Computed values

In2AlGaP2Sb2 in Pm; B3LYP; volume: 28.3 Å³ per atom
ordered Mg0.25Hg0.5Zn0.25S in No. 160; HISS; bulk modulus: 67 GPa
CaFeCoP2 in No. 119; r2SCAN (remark: doubtful: it relaxed to a cell whose proportions differ from the given one's by over 8%); elastic constant C33: 71.80 GPa; elastic constant C44: 51.42 GPa; Poisson's ratio (Hill average): 0.218; longitudinal speed of sound in a polycrystal: 6.009 km/s; transverse speed of sound in a polycrystal: 3.610 km/s; elastic Debye temperature: 483.8 K
SiO2 in No. 20; r2SCAN (remark: without LO-TO splitting); top optical phonon: 1259 cm⁻¹ [lab value: SiO2 (rutile (stishovite), P42/mnm): highest zone-centre phonon 967 cm⁻¹ (Raman scattering)]